Calculated properties

Crystal & Symmetry & Method & Result & measured \\
\hline
Cu$_2$NiMo & P4mm & DFT (PBEsol) & bulk modulus B 208 GPa & - \\
Pb$_2$BeMgAs$_4$ & I$\bar{4}$ & DFT (PBEsol) & G$_H$ 23.00 GPa; polycrystalline Young's modulus (Hill) 60.20 GPa; elastic stiffness coefficient c$_{11}$ 68.95 GPa; elastic stiffness coefficient c$_{12}$ 43.40 GPa; elastic stiffness coefficient c$_{13}$ 41.83 GPa; elastic stiffness coefficient c$_{33}$ 80.28 GPa & - \\
MgHfFe4 & F-43m & DFT (PBEsol) & magnetic moment 0.91 Bohr magnetons per atom & - \\
Ni$_2$NbSi$_2$ & I4/mmm & DFT (PBEsol) & DOS near E$_F$ (about ±0.2 eV) 0.600 states/eV per atom; G$_H$ 87.20 GPa; polycrystalline Young's modulus (Hill) 229.7 GPa; elastic stiffness coefficient c$_{11}$ 284.4 GPa; elastic stiffness coefficient c$_{12}$ 165.2 GPa; elastic stiffness coefficient c$_{13}$ 163.8 GPa & - \\
PtIr$_3$Mo$_2$W$_2$ & Cmm2 & PET-OMat-S (machine-learned potential) & bulk modulus B 301 GPa & - \\
Al$_3$PAsSb & Cm & DFT (PBEsol) & formation enthalpy -0.34 eV per atom & - \\
MgTa2O6 & C2/m & r2SCAN meta-GGA & lowest optical phonon frequency at Γ (imaginary shown as negative) -105.3 cm^-1; average high-frequency dielectric constant 3.855; n$_∞$ (orientational average) 1.963 & MgTa2O6 (P42/mnm): refractive index = 2.18 (along c, direct focusing in a polarizing microscope) \\
wurtzite BeSe & - & HSE06+BSE & n$_{BSE}$(589 nm) 2.673 & - \\
Zn$_4$STe$_3$ & Amm2 & HISS+SOC & calculated minimum direct energy gap 1.484 eV & - \\
TiRuHfSi$_2$ & I$\bar{4}$m2 & DFT (PBEsol) & elastic stiffness coefficient c$_{33}$ 309.0 GPa; elastic stiffness coefficient c$_{44}$ 68.83 GPa; polycrystalline Poisson's ratio ν (Hill average) 0.355; v$_L$ (polycrystal) 5.585 km/s; aggregate shear-wave velocity V$_S$ 2.647 km/s; Debye temperature from elastic wave velocities 355.6 K & - \\
Ga$_3$InAs$_2$Sb$_2$ & Amm2 & DFT (PBEsol) & bulk modulus B 55 GPa & - \\
Bi$_2$SrBaCs$_2$ & P$\bar{4}$m2 & PBE0+SOC & highest Gamma-point phonon wavenumber of the calculated cell 121.7 cm^-1; ΔE$_{mix}$ vs. P4/nmm CsSrBi and P4/nmm CsBaBi 6.190 meV per atom & - \\